{"compound": "K₂Ag₄S₃", "space_group": "No. 12", "method": "HSE06", "computed band gap Eg [eV]": 0.89}
{"compound": "PrYMg₆(011̄8) surface", "space_group": "No. 166", "method": "RPBE", "E_ads(H) from RPBE [eV]": -0.47}
{"compound": "ThSc₃As₄", "space_group": "No. 65", "method": "r²SCAN+rVV10", "net magnetic moment μ [μB/atom]": 0.00}
{"compound": "KBi5Nb4O18", "space_group": "Cm", "method": "HSE06", "heat of formation [eV atom⁻¹]": -2.04}
{"compound": "MgCdSn₂As₄", "space_group": "No. 82", "method": "r2SCAN", "heat of formation [eV atom⁻¹]": -0.31}
{"compound": "SrGa2S4", "space_group": "Cccm", "system": "(011) surface", "method": "r²SCAN+rVV10", "surface energy γ [J/m2]": 0.41}
{"compound": "BaMg2S3", "space_group": "Immm", "system": "(010) surface", "method": "r²SCAN+rVV10", "surface energy γ [J/m2]": 0.60}
{"compound": "MgCdGe2As4", "space_group": "I-4", "system": "interstitial C", "method": "r²SCAN+rVV10, against HSE06's band edges", "donor ionisation energy (EC − ED) [eV]": 0.54, "acceptor charge transition level referenced to the VBM [eV]": 0.67, "ionization energy of the deepest defect level, measured from the nearer band edge [eV]": 0.54}
{"compound": "Mg2Pd5Sb", "space_group": "Pbam", "method": "r2SCAN", "net magnetic moment μ [μB/atom]": 0.00}
{"compound": "AlS", "space_group": "No. 58", "method": "r2SCAN", "heat of formation [eV atom⁻¹]": -0.97}
{"compound": "Nb₂₁S₈(110) surface", "space_group": "No. 87", "method": "r2SCAN", "work function Φ [eV]": 3.75}
{"compound": "Ca₃Mg₂Cu₂P₄", "space_group": "No. 164", "method": "r2SCAN", "net magnetic moment μ [μB/atom]": 0.00}
{"compound": "Ti₃CuO(001) surface", "space_group": "No. 63", "method": "r2SCAN", "surface energy γ [J/m2]": 2.20}
{"compound": "Ti₃MoGa₂(112̄0) surface", "space_group": "No. 164", "method": "r2SCAN", "surface energy γ [J/m2]": 2.22}
{"compound": "La₂Bi(001) surface", "space_group": "No. 139", "method": "r2SCAN", "surface energy γ [J/m2]": 0.62}
{"compound": "Ag₇Al₃(501) surface", "space_group": "No. 59", "method": "r2SCAN", "surface energy γ [J/m2]": 0.89}
{"compound": "AgAsS", "space_group": "Pnma", "method": "r2SCAN", "ρ_calc [g/cc]": 5.08, "energy above the convex hull of competing phases [meV per atom]": 17, "crystal binding energy relative to isolated atoms [eV atom⁻¹]": 3.02}
{"compound": "Ba₇CaZn₁₆O₂₄(011) surface", "space_group": "No. 69", "method": "r2SCAN", "surface energy γ [J/m2]": 0.97}
{"compound": "GaAl₇Si₁₆O₄₀(O₂)₄", "space_group": "No. 1", "method": "r²SCAN+rVV10", "heat of formation [eV atom⁻¹]": -2.85}
{"compound": "Sr₅Bi₂O₂", "space_group": "No. 123", "method": "HSE06", "computed Eg (direct) [eV]": 1.19, "computed band-gap energy (incl. SOC) [eV]": 0.63, "ρ_calc [g/cc]": 5.67, "energy above the convex hull of competing phases [meV per atom]": 53}
{"compound": "A15 Nb₃Si", "space_group": "No. 223", "method": "r2SCAN", "average vacancy-set energy [eV]": 1.92}
{"compound": "Na3GdI3Cl3", "space_group": "R3", "method": "an estimate of Ce³⁺'s light (r²SCAN+U ΔSCF and a learned potential's force constants)", "estimated Stokes shift of the Ce³⁺ emission [eV]": 0.09, "estimated spectral width of each of the two luminescence bands of trivalent cerium at 300 K [meV]": 116}
{"compound": "MgB₂C₂", "space_group": "No. 64", "method": "r²SCAN+rVV10", "incompressibility [GPa]": 167}
{"compound": "Pt₁₅AgSi₈", "space_group": "No. 119", "method": "r2SCAN", "net magnetic moment μ [μB/atom]": 0.00}
{"compound": "Pt₄Te₃I₄(011) surface", "space_group": "No. 2", "method": "HSE06, as a correction to r²SCAN+rVV10", "HSE06 ionization potential [eV]": 5.96, "HSE06 electron affinity [eV]": 4.76}
{"compound": "LiPt2Ge", "space_group": "Cmcm", "method": "r2SCAN", "ρ_calc [g/cc]": 13.40, "energy above the convex hull of competing phases [meV per atom]": 101, "crystal binding energy relative to isolated atoms [eV atom⁻¹]": 4.73, "DOS(EF) [per eV per atom]": 0.31}
{"compound": "ZnHfCl6", "space_group": "P-31c", "method": "r²SCAN+rVV10", "atomic volume [A^3/atom]": 24.6}
{"compound": "Hf₃P(101) surface", "space_group": "No. 86", "method": "r2SCAN", "work function Φ [eV]": 3.66}
{"compound": "full-Heusler LiIrGa₂", "system": "Nᵢ", "method": "r2SCAN", "remark": "sensitive to the k-mesh", "interstitial nitrogen binding energy [eV]": -1.13}
{"compound": "Sc₃TeS(101̄) surface", "space_group": "No. 11", "method": "r2SCAN", "surface energy γ [J/m2]": 0.82}
{"compound": "Fe₂Co₃", "space_group": "No. 139", "method": "r2SCAN", "heat of formation [eV atom⁻¹]": -0.18}
{"compound": "Sr₂Si₅N₈", "space_group": "No. 31", "method": "r2SCAN", "ρ_calc [g/cc]": 3.90, "energy above the convex hull of competing phases [meV per atom]": -48, "crystal binding energy relative to isolated atoms [eV atom⁻¹]": 5.74}